| formula | symmetry | experimental value | method | remark | ΔHf [eV/atom] |
|---|---|---|---|---|---|
| anatase-type zirconia | - | ZrO2 (phase not stated): formation enthalpy = -258.2 kcal/mol (298 K) | DFT-PBEsol | - | -3.5 |
| AsB3N2 | P6_3/mmc | - | rVV10 | - | 0.5 |
| SnGe | F-43m | - | DFT-r2SCAN | doubtful: it includes the strain energy of another functional's geometry | 0.0 |
| Cr2N3Ta4 | C2/m | - | MACE-MPA-0 (machine-learned potential) | - | -0.7 |
| BiGaN2 | R-3m | - | MACE-MPA-0 (machine-learned potential) | - | 0.5 |
| Al3B3N4P2 | P3m1 | - | rev-vdW-DF2 | - | -0.2 |
| NbO4Ru | Cmmm | - | vdW-DF-C09 | doubtful: it includes the strain energy of another functional's geometry | -2.0 |
| FeHO2 | Pmn2_1 | FeHO2 (α, goethite, Pnma): formation enthalpy = -133.6 kcal/mol | DFT-PBE | doubtful: it includes the strain energy of another functional's geometry | -1.1 |
| La2O6SrZr | P2_1/c | - | SevenNet-0+D3(BJ) (machine-learned potential) | - | -3.3 |
| fluorite-type cobalt disilicide | Fm-3m | formation enthalpy = -24.6 kcal/mol (298 K) | PW91 | - | -0.4 |
| CoFe2 | Fmmm | - | PET-OMat-S (machine-learned potential) | - | 0.0 |
| RhCoAu2 | C2/m | - | DFT-PBEsol | - | 0.3 |
| MgO6Sn2Zn | R3 | - | DFT-r2SCAN | doubtful: it includes the strain energy of another functional's geometry | -2.1 |
| AsHfPV | Imm2 | - | DFT-PBE | - | -0.7 |
| Hg2As3I | C2/c | - | PET-MAD-S 1.6 (machine-learned potential) | - | -0.2 |
| wurtzite boron phosphide | - | BP (F-43m): formation enthalpy = -115 kJ/mol (give or take 0.024, from β-rhombohedral boron and white phosphorus, at 298 K, by fluorine combustion calorimetry) | r2SCAN+rVV10 | - | -0.5 |
| Al2B3Sb5 | R3m | - | LAK | doubtful: it includes the strain energy of another functional's geometry | 0.3 |
| Ga8ScSr | C2/m | - | SCAN | doubtful: it includes the strain energy of another functional's geometry | -0.4 |
| SnZr5N8 | F-43m | - | PET-OMat-S (machine-learned potential) | - | -1.3 |
| YCo2Si2 | I4/mmm | - | MACE-MPA-0 (machine-learned potential) | - | -0.8 |
| O5TaV | Cm | - | DFT-PBE | - | -2.6 |
| Ir2GaSn | P-6m2 | - | DFT-PBEsol | - | -0.2 |
| HfZrO4 | R-3m | - | WC | doubtful: it includes the strain energy of another functional's geometry | -3.5 |
| C5Ta2Ti2V | R-3m | - | SCAN | doubtful: it includes the strain energy of another functional's geometry | -0.8 |